First-principles data

compound	symmetry	case	method	theoretical VBM–CBM gap [eV]	measured
AsBO3Sr3	P63/mmc	in the Ba3BAsO3 lattice	HSE06@PBE	1.95	-
zinc blende AlAs	-	-4.5% (001) biaxial strain, out-of-plane dimension fixed	GW (G0W0 from PBE)	1.80	unstrained AlAs (F-43m): band gap = 2.16 eV (298 K)
InTe-II	-	at 6 GPa	r2SCAN meta-GGA	0.00	InTe (I4/mcm) at ambient pressure: band gap = 0.22 eV (polycrystal, optical absorption)
ZrTaSi4	P2	-	r2SCAN meta-GGA	0.00	-
Be2ClN2Y	P-6m2	+1.6% equibiaxial strain in (0001)	HSE06@PBE	2.64	-
CNNbZr	P4/mmm	[100] axis strained by -1.5%, remaining dimensions unchanged	DFT (PBEsol)	0.00	-
AlGa2NP2	Imm2	-	DFT (PBEsol)	0.36	-
Cs2NaBr3	P-3m1	on the lattice of Cs2NaCl3	HSE06@PBE	5.49	-
InAl3P4	Pm	-	HSE06@PBE	2.27	-
AlCu2GaO4	C2/m	-	PBE0	3.49	CuAl0.5Ga0.5O2 (alloy, R-3m): band gap = 2.84 eV (optical absorption)
ZnSiN2	P3m1	+2.4% biaxial strain in the (0001) plane	GW (G0W0 from PBE)	1.47	-
Sb3Te6Y	-	isolated sheet	HSE06 hybrid DFT	1.26	-